YScRhNi [F-43m] was studied in DFT-LDA, where its formation energy equals -0.64 eV atom⁻¹.

InTe [P-3m1] was studied in PET-MAD-S 1.6+D3(BJ) (machine-learned potential), where its min. optical phonon freq. at Γ (imag. as negative) equals 32.86 cm^-1.

Within sX-LDA, Pb1 Sb2 Te4 [R-3m, #166] is found to have a calculated electronic band gap of 0.47 eV.

Al4 In1 N2 P3 [R3m, #160] was studied in PET-OMat-S (machine-learned potential), where its formation energy equals -0.51 eV atom⁻¹.

Be2 Cd1 S2 Se1 [Imm2, #44] (ε_[100] = +0.8%, uniaxial) was studied in GGA-PBEsol, where its strain energy per atom equals 0.374 meV per atom and its stress along the uniaxial loading direction (positive for tension) equals 0.832 GPa.

Within HISS, Mn1 Sn1 [P2_13, #198] is found to have an electronic DOS in a window of about ±0.2 eV centered on the Fermi energy of 0.422 states/eV per atom, a spin polarization near the Fermi level of -23.65 % and a largest local magnetic moment (spin contribution) of 4.465 Bohr magnetons.

Within r2SCAN meta-GGA, SrMgS2O8 [R-3] (remark: doubtful) is found to have a harmonic mean of the directional hole effective masses of 3.200 mₑ.

YNiAs [P63/mmc] was studied in HSE06 hybrid DFT, where its V/N equals 17.9 Å³ per atom.

Within r2SCAN+rVV10, Ir1 Si1 Ti1 [Pnma, #62] is found to have an electronic DOS in a window of about ±0.4 eV centered on the Fermi energy of 0.610 states/eV per atom.

Experimentally, unstrained WIr (Pmma) has a volume of 14.78 Å³/atom (diffraction). B19 WIr [Pmma] (-0.8% biaxial strain in the (001) plane) was studied in GGA-PBEsol, where its V/N equals 14.6 Å³ per atom.

Within r2SCAN meta-GGA, Al1 Lu1 N4 Sc2 [R3m, #160] is found to have a harmonic mean of the directional hole effective masses of 0.407 mₑ.

Fr2MnI2Cl4 [I4/mmm] (-0.5% biaxial strain in the (001) plane) was studied in r2SCAN+rVV10, where its net magnetization equals 0.33 Bohr magnetons per atom.

Within GGA-PBEsol, C1 Hf3 Si1 [Cmcm, #63] (remark: without LO-TO splitting) is found to have a maximum zone-center phonon frequency (no LO-TO splitting) of 640 cm^-1.

Within rMS-RPBEl, ordered Si0.5Ge0.25Sn0.25 [Cm, #8] is found to have an electronic DOS in a window of about ±0.2 eV centered on the Fermi energy of 0.337 states/eV per atom and a Fermi velocity averaged over the Fermi surface of 9.075 10⁵ m/s.

Within HSE06 hybrid DFT, CsOsF6 (cesium hexafluoroosmate(V)) [R-3m, #166] (+2.4% shear, axes [1-100] and [11-20]) is found to have a largest local magnetic moment (spin contribution) of 1.727 Bohr magnetons, a strain energy per atom of 0.233 meV per atom and a stress in shear of 0.158 GPa.

HfV5W2 [I4/mmm] was studied in PET-MAD-S 1.6 (machine-learned potential), where its bulk modulus K equals 173 GPa.

Within GGA-PBEsol, Ta1 Ti1 W2 [C2/m, #12] is found to have a V/N of 16.1 Å³ per atom.

As measured, AlN (2H, P63mc) has a band gap of 6.2 eV (direct). Within r2SCAN meta-GGA, AlN [Fm-3m] is found to have a calculated electronic band gap of 5.52 eV.

Hf1 Nb3 P4 [Pm-3m, #221] was studied in DFT-LDA, where its formation energy equals -0.85 eV atom⁻¹.

P1 S2 Sc1 Se2 [C2, #5] was studied in DFT-LDA, where its V/N equals 22.8 Å³ per atom.

PtMnSe4 [P2/m] was studied in DFT-LDA (remark: not the ground state; doubtful: it relaxed to a cell whose proportions differ from the given one's by over 8%), where its formation energy equals -0.36 eV atom⁻¹.

Within HSE06 hybrid DFT, infinite-layer SrCuO2 [P4/mmm] is found to have an electronic DOS in a window of about ±0.2 eV centered on the Fermi energy of 0.140 states/eV per atom.

N3 Nb1 V1 Zr1 [P3m1, #156] was studied in GGA-PBEsol, where its elastic stiffness constant C33 equals 446.8 GPa, its elastic stiffness constant C44 equals 210.0 GPa, its polycrystalline Poisson's ratio ν (Hill average) equals 0.293, its longitudinal sound speed in the polycrystalline material equals 8.186 km s⁻¹, its polycrystalline transverse sound velocity equals 4.431 km s⁻¹ and its Debye temperature Θ_D from the average sound velocity equals 678.2 K.

Within r2SCAN meta-GGA, ordered AlP0.75As0.25 [I-42m, #121] (+2.4% [001] uniaxial strain, lateral dimensions fixed) is found to have a strain energy per atom of 4.951 meV per atom and a stress along the uniaxial loading direction (positive for tension) of 3.134 GPa.

Ni3 Si3 Ti2 Zr1 [P3m1, #156] was studied in r2SCAN meta-GGA, where its harmonic mean of the directional hole effective masses equals 0.989 mₑ.

Within DFT-LDA, Sc3 Sn1 [P6_3/mmc, #194] is found to have a V/N of 21.3 Å³ per atom.

Within optB88-vdW, MoWRh4Cu2 [Cmmm] is found to have a formation energy of -0.14 eV atom⁻¹.

In the lab, unstrained SiS2 (I-42d) shows a = 5.42, c = 8.718 Å (diffraction). In the lab, unstrained SiS2 (orthorhombic, Ibam) shows a density of 2.02 g/cm³. Within r2SCAN meta-GGA, HP3-silicon disulfide (+1.6% (110) biaxial strain) is found to have an a of 5.552 angstrom, a c-axis lattice parameter of 8.833 angstrom, a density of 2.251 g/cc, a mean NN distance of 2.139 angstrom, a shortest center-to-vertex distance in the S coordination polyhedron of 2.139 angstrom and a longest center-to-vertex distance in the S coordination polyhedron of 2.141 angstrom.

Ag1 Ni1 P1 [F-43m, #216] was studied in WC, where its electronic DOS in a window of about ±0.2 eV centered on the Fermi energy equals 0.652 states/eV per atom, its Fermi velocity averaged over the Fermi surface equals 5.925 10⁵ m/s, its elastic stiffness constant C11 equals 197.4 GPa and its elastic stiffness constant C12 equals 117.1 GPa.

Experiment gives unstrained ZnO (wurtzite, P63mc) a band gap of 3.37 eV. rock-salt ZnO [Fm-3m] (-0.75% uniaxial strain along [001]) was studied in DFT-LDA, where its calculated electronic band gap equals 0.85 eV.

Ag4 Al2 Gd1 Y5 [I4/mmm, #139] was studied in r2SCAN meta-GGA, where its V/N equals 23.8 Å³ per atom.

In the lab, ZrZn (Pm-3m) shows a volume of 18.56 Å³/atom (diffraction). Within GGA-PBEsol, ZrZn [Pm-3m] is found to have a V/N of 17.8 Å³ per atom.